DFT (LDA) gives tetragonal BiIO (P4/nmm, tetragonal) a volume per atom of 23.8 A^3/atom. As measured, it has a volume of 24.16 Å³/atom (diffraction).
DFT (LDA) predicts that Ca2AsVO6 (I4/m) (remark: doubtful) has a volume per atom of 11.1 A^3/atom.
PET-MAD-S 1.6+D3(BJ) (machine-learned potential) gives CdCl4Hg (P-4m2, tetragonal) a volume per atom of 25.3 A^3/atom.
rigid-ion Morse (force field) predicts that GeO4Ti (Cmmm, orthorhombic) has a volume per atom of 9.9 A^3/atom.
DFT-PBEsol gives Al3CoCu2 (Fmm2, orthorhombic) (at 2.5 GPa) a volume per atom of 13.0 A^3/atom.
DFT-PBE gives HfSeSi (P4/nmm, tetragonal) a volume per atom of 18.3 A^3/atom. Measurements on it find a volume of 18.27 Å³/atom (diffraction).
DFT-PBEsol predicts that LiNaO (P4/nmm, tetragonal) (-2.4% (001) biaxial strain) has a volume per atom of 9.8 A^3/atom.
PET-OMat-S (machine-learned potential) predicts that AlNi2O6Sb (R3, rhombohedral) (+2% (0001) biaxial strain) has a volume per atom of 10.5 A^3/atom.
MACE-MPA-0 (machine-learned potential) predicts that Ge2HfN8Si3 (Pm, monoclinic) has a volume per atom of 12.2 A^3/atom.
DFT-PBEsol gives HfNb3Si4 (Pmmm, orthorhombic) (at 8 GPa) a volume per atom of 15.1 A^3/atom.
DFT-PBE predicts that FeO6RuSb2 (R3, rhombohedral) has a volume per atom of 13.0 A^3/atom.
DFT-PBEsol predicts that rock-salt GeSe has a volume per atom of 21.5 A^3/atom. Measurements on GeSe (Pnma) find a volume of 22.91 Å³/atom (diffraction).
DFT-PBE gives Co2MnPd (P4mm, tetragonal) a volume per atom of 12.7 A^3/atom.
PET-OMAD-S (machine-learned potential) gives Co2Ni2RuSi10 (R3m, rhombohedral) a volume per atom of 13.1 A^3/atom.
DFT-PBE gives HfVSi8C10 (Cm) a volume per atom of 11.2 A^3/atom.
MACE-MPA-0 (machine-learned potential) predicts that Cr3Si (Fm-3m, cubic) (+3% (110) biaxial strain) has a volume per atom of 11.7 A^3/atom. In experiments on unstrained Cr3Si (Pm-3n), the volume is 11.81 Å³/atom (diffraction).